First-principles data

We ran DFT-PBEsol on Ni [Fm-3m] and found that its stiffness matrix element C12 is 184.5 GPa, its stiffness matrix element C44 is 151.0 GPa, its max. atomic spin moment ms is 0.701 μB, its mean ρ0 × λ over crystal directions is 3.861 10⁻¹⁶ Ω m², its Poisson's ratio (Voigt–Reuss–Hill average) is 0.294 and its polycrystalline P-wave velocity is 6.333 km/s. Experimentally, it has a C12 of 153 GPa (fcc), a C44 of 123.5 GPa (10 MHz pulse-echo), an ordered moment of 0.62 μB (for Ni, neutron scattering), a Poisson's ratio of 0.31 (fcc, 298 K) and a longitudinal speed of sound of 5.6 km/s (isotropic). Experimentally, Ni (Fm-3m) has a product of resistivity and mean free path of 18.3 10⁻¹⁶ Ω m² (film, 295 K, by Fuchs' model, Fuchs-Sondheimer fit of resistivity against thickness).
We ran DFT-PBE on fcc cobalt and found that its stiffness matrix element C12 is 163.9 GPa, its stiffness matrix element C44 is 138.9 GPa, its max. atomic spin moment ms is 1.683 μB, its Poisson's ratio (Voigt–Reuss–Hill average) is 0.291, its polycrystalline P-wave velocity is 6.110 km/s and its shear sound speed (polycrystalline) is 3.317 km/s. As measured, it has a C12 of 160 GPa (298 K), a C44 of 92 GPa (298 K) and a Poisson's ratio of 0.337 (β (fcc), 298 K). As measured, Co (P63/mmc) has a longitudinal speed of sound of 5.73 km/s (298 K). As measured, Co (cubic close-packed (fcc), nanocrystalline, Fm-3m) has an ordered moment of 1.8 μB (film, 21.6 nm, for Co, 300 K, SQUID magnetometry). As measured, Co (fcc + hcp) has a transverse speed of sound of 2.98 km/s (polycrystal, cast, mixed 33% fcc and 67% hcp).